Simulation summary

Cd2PCl2 (P21/c) / r2SCAN+rVV10 with independent particles and HSE06's gap, where absorption reaches 1 per μm (remark: by direct transitions alone, 0.77 eV above the indirect gap) / photon energy at which absorption reaches 1 per μm 3.15 eV
Pb₃Te₂I₂ (R3̄m) / r2SCAN+rVV10 / lowest optical vibration at Γ 30 cm⁻¹ / highest vibration at Γ, with the longitudinal shift 125 cm⁻¹ / mean frequency of the polar vibrations 47 cm⁻¹
TiRe2Al (Fm-3m) / DFT-r2SCAN / formation energy -0.21 eV per atom
NaBeAs₂ (P4/nmm) / r2SCAN+rVV10, for the best-conducting or the mean polarisation / energy of the lowest plasmon for the best-conducting or the mean polarisation 3.49 eV
ZnIn₂ZrS₅ (P3m1) / r2SCAN+rVV10 / density 4.21 g/cm³ / energy above competing phases 73 meV/atom / cohesive energy 4.20 eV/atom
Sc₃ZnO (Pm3̄m) / DFT-r2SCAN / volume 16.4 Å³ per atom
MgHg₂Cd₃Zn₂ (Amm2) / DFT-r2SCAN / share of sunlight that a flat surface absorbs 14 % / plasmonic quality −ε1/ε2 at 532 nm 1.69 / reflectance at 532 nm 83 % / transmittance of daylight through a film 10 nm thick 16 % / contrast of the reflectance between polarisations at 532 nm 10 points
α-CaSiN₂ / DFT-r2SCAN / magnetic moment 0.00 μB per atom
WMo2Te6 (Cm) / DFT-r2SCAN / electron effective mass 0.46 electron masses
Bi₂GaSe₄Cl (C2/m) / DFT-r2SCAN / magnetic moment 0.00 μB per atom
RaPdH₃ (I4/mmm) / DFT-HSE06 / theoretical band gap 0.61 eV
ZnAl (P6₃/mmc) / DFT-r2SCAN / density 5.05 g/cm³ / energy above competing phases 29 meV/atom / cohesive energy 2.50 eV/atom / states at Fermi level 0.26 per eV per atom
Ba(OH)Cl (P6₃mc) / r2SCAN+rVV10 / bulk modulus 35 GPa
KTiIO₆ (P312) / r2SCAN+rVV10 / density 3.83 g/cm³ / energy above competing phases 15 meV/atom / cohesive energy 4.41 eV/atom
LaBe₂N₂ (I4/mcm) / DFT-r2SCAN / lowest optical vibration 101 cm⁻¹ / highest vibration at Γ, without the longitudinal shift 1133 cm⁻¹ / root-mean-square frequency of the vibrations 581 cm⁻¹
CdS (P6₃/mmc) / HSE06+D3 / volume 23.3 Å³ per atom; vs lab value: CdS (F-43m): volume 24.81 Å³/atom (diffraction)